Simulation summary

Formula	Symmetry	Theory	Volume per atom [Å^3/atom]	observed
K1 Nd1 O8 S2	P2_1/c, monoclinic	r²SCAN	13.7	volume = 13.61 Å³/atom (diffraction)
Ce1 Na2 Sc1 Se4	P2/m, monoclinic	r²SCAN+rVV10	25.1	-